{"compound": "sodium uranium oxide (Na2UO4)", "space_group": "Pbam", "system": "(100)-oriented surface, 11.4 Å thick", "method": "r²SCAN+D3(BJ)", "surface formation energy [J/m2]": 0.76}
{"compound": "ZnCd3As4O14", "space_group": "P1", "method": "DFT (PBEsol)", "mean atomic volume [Å3/atom]": 13.3}
{"compound": "RuPb2 intermetallic", "space_group": "I4/mcm", "method": "r²SCAN+rVV10", "formation energy per atom [eV/atom]": 0.21}
{"compound": "LiCeCu2P2", "space_group": "P-3m1", "method": "DFT (PBEsol)", "electron spin polarization in an energy window around E_F [%]": 80.97, "highest spin magnetic moment among all atomic sites [μ_B]": 0.639}
{"compound": "calcium silver germanide (Ca4Ag3Ge)", "space_group": "R-3m", "method": "r2SCAN meta-GGA", "mean density of states in a window of roughly ±0.4 eV centred on E_F [states/eV per atom]": 0.420}
{"compound": "InAl4PSb4", "space_group": "I-4", "system": "arsenic substitutional on antimony (AsSb), sublattice concentration 1/12", "method": "HSE06 hybrid DFT", "theoretical max. energy gap near E_F [eV]": 1.802, "theoretical ε(lowest unoccupied) − ε(highest occupied) [eV]": 1.802}
{"compound": "Mg2Hg4SeS5", "space_group": "P1", "method": "optB88-vdW", "remark": "doubtful: it includes the strain energy of another functional's geometry", "ΔH_mix relative to MgHg2S3 (Cm) and MgHg2Se3 (Cm) [meV/atom]": 5.644}
{"compound": "inverse Heusler Mn2CoGe", "space_group": "F-43m", "system": "(110) surface, 8.0 Å film", "method": "vdW-DF-cx", "remark": "doubtful", "mean density of states in a window of roughly ±0.2 eV centred on E_F [states/eV per atom]": 0.866, "highest spin magnetic moment among all atomic sites [μ_B]": 3.127}
{"compound": "PbSbO2Cl", "space_group": "Cmcm", "method": "HSE06 hybrid DFT", "density [g/cm^3]": 6.911, "average nearest-neighbor distance [Å]": 2.389, "cell length a [Å]": 5.635, "b lattice parameter [Å]": 12.42, "c [Å]": 5.443, "Cl–neighbour distance averaged over the 20 closest atoms [Å]": 3.599, "experimental value": "density 7.02 g/cm³ (nadorite), a = 5.603, b = 12.245, c = 5.448 Å (on the paper's own axes)"}
{"compound": "Sr3Au2In7 intermetallic", "space_group": "C2/m", "method": "DFT (PBEsol)", "theoretical electronic band gap [eV]": 0.00}
{"compound": "In3Sn intermetallic", "space_group": "I4/mmm", "method": "HSE06 hybrid DFT", "remark": "doubtful", "mean density of states in a window of roughly ±0.4 eV centred on E_F [states/eV per atom]": 0.351}
{"compound": "Zr3MoAl2N2", "space_group": "P3m1", "method": "HSE06 hybrid DFT", "mean density of states in a window of roughly ±0.2 eV centred on E_F [states/eV per atom]": 0.295}
{"compound": "Ni8SiGe7", "space_group": "R3", "method": "DFT (PBEsol)", "mean density of states in a window of roughly ±0.4 eV centred on E_F [states/eV per atom]": 0.464, "ΔH_mix relative to NiSi (P213) and NiGe (P213) [meV/atom]": 4.992}
{"compound": "cesium uranium gold selenide (CsUAuSe3)", "space_group": "Cmcm", "system": "(110)-oriented surface, 4.0 Å thick", "method": "DFT (PBEsol)", "work function [eV]": 3.44}
{"compound": "B8 AlAs", "system": "silicon substitutional on aluminum (SiAl), sublattice concentration 1/18", "method": "r2SCAN meta-GGA", "cell length a [Å]": 3.751, "c [Å]": 5.926, "⟨d⟩ from the doped site to its 6 NNs [Å]": 2.602, "ΔV/V (per-atom volumes) [%]": -0.172}
{"compound": "La2YAlO6", "space_group": "P21/c", "method": "MACE-MPA-0 (machine-learned potential)", "B_0 [GPa]": 156}
{"compound": "MgCrGaS4", "space_group": "Imma", "system": "neutral Mg vacancy, 28-atom cell, from the pure elements", "method": "HSE06 hybrid DFT", "remark": "doubtful: it includes the strain energy of another functional's geometry", "E_form [eV]": 5.65}
{"compound": "Zr2ZnIn intermetallic", "system": "thin (100)-oriented layer, ~11 Å slab cut parallel to {110} of the tetragonal parent structure, with Ga occupying the outermost In sites", "method": "HSE03", "mean density of states in a window of roughly ±0.2 eV centred on E_F [states/eV per atom]": 0.832}
{"compound": "cesium zinc indium chloride (CsZnInCl6)", "space_group": "P312", "system": "neutral interstitial fluorine (F_{i}), 27-site supercell, all Δμ = 0 relative to the elemental phases", "method": "mBEEF", "remark": "doubtful: it includes the strain energy of another functional's geometry", "E_form [eV]": -1.13}
{"compound": "titanium vanadium molybdenum nitride (TiV2MoN4)", "space_group": "P3m1", "system": "neutral titanium-on-vanadium antisite (Ti_{V}) (site 2 of 2), 32-atom simulation cell", "method": "TASK", "mean density of states in a window of roughly ±0.4 eV centred on E_F [states/eV per atom]": 0.412}
{"compound": "ScMoC2", "system": "(11-20) film, about 8 Å thick (on the ordered crystal's own axes), with Hf for the outermost Sc", "method": "HSE06 hybrid DFT", "remark": "doubtful", "work function [eV]": 3.94}
{"compound": "WV2IrO8", "space_group": "Imm2", "system": "(010) surface, 9.9 Å film", "method": "vdW-DF-C09", "magnetization M [μ_B/atom]": 0.19}
{"compound": "ruthenium zinc silicide (Ru3ZnSi2)", "space_group": "P4/mmm", "method": "r2SCAN meta-GGA", "mean atomic volume [Å3/atom]": 12.7}
{"compound": "HoAu2In", "space_group": "Fm-3m", "method": "DFT (PBEsol)", "mean atomic volume [Å3/atom]": 20.5, "experimental value": "volume 20.27 Å³/atom (diffraction)"}
{"compound": "LuBi2O4At", "space_group": "P4/mmm", "system": "lead substitutional on bismuth (PbBi), sublattice concentration 1/8", "method": "DFT (PBEsol)", "remark": "doubtful", "total magnetic moment per cell [μ_B]": 0.333, "highest spin magnetic moment among all atomic sites [μ_B]": 0.081}
{"compound": "Cd2BiSbO6", "space_group": "R3", "method": "SevenNet-l3i5 (machine-learned potential)", "formation energy per atom [eV/atom]": -1.24}
{"compound": "AuI", "space_group": "C2/m", "system": "sheet, 4 layers", "method": "rVV10", "theoretical electronic band gap [eV]": 1.18}
{"compound": "lead cadmium iodide (PbCdI4)", "space_group": "C2/m", "method": "HSE06+D3", "theoretical electronic band gap [eV]": 2.86}
{"compound": "nickel copper telluride (NiCuTe)", "space_group": "F-43m", "system": "(110)-oriented surface, 4.1 Å thick", "method": "HSE06 hybrid DFT", "theoretical electronic band gap [eV]": 0.00}
{"compound": "LaYAgCu intermetallic", "space_group": "F-43m", "system": "(110)-oriented surface, 5.1 Å thick", "method": "r2SCAN meta-GGA", "work function [eV]": 2.90}
{"compound": "potassium silver fluoride (KAgF3)", "space_group": "Pnma", "system": "(100)-oriented surface, 6.2 Å thick", "method": "r2SCAN meta-GGA", "work function [eV]": 6.32}
{"compound": "PbO", "space_group": "P63mc", "system": "sheet, 2 layers", "method": "r2SCAN meta-GGA", "direction-averaged hole mass m_h (harmonic mean) [mₑ]": 2.830}